DFT results

Task: estimate the r2SCAN+D3(BJ) result for Pt3TeS2Se3 in Cm (remark: without LO-TO splitting).
Answer: highest Γ-point phonon frequency 323 cm⁻¹

Experiment gives ZrSiO4 (I41/a) a volume of 9.81 Å³/atom (diffraction).
Q: What does rigid-ion Morse (force field) give for scheelite-type ZrSiO4?
A: The V/N is 10 Å³/atom.

Q: What does vdW-DF-cx give for zirconium titanium niobium silicide (ZrTiNb2Si2) in P4mm (remark: doubtful: it includes the strain energy of another functional's geometry)?
A: The enthalpy of formation is -0.7 eV/atom.

Q: What does BEEF-vdW give for VNb in Fd-3m (on the lattice of TaNb) (remark: doubtful)?
A: The minimum optical phonon frequency ω_min at the Γ point (imaginary modes negative) is 123.8 cm⁻¹.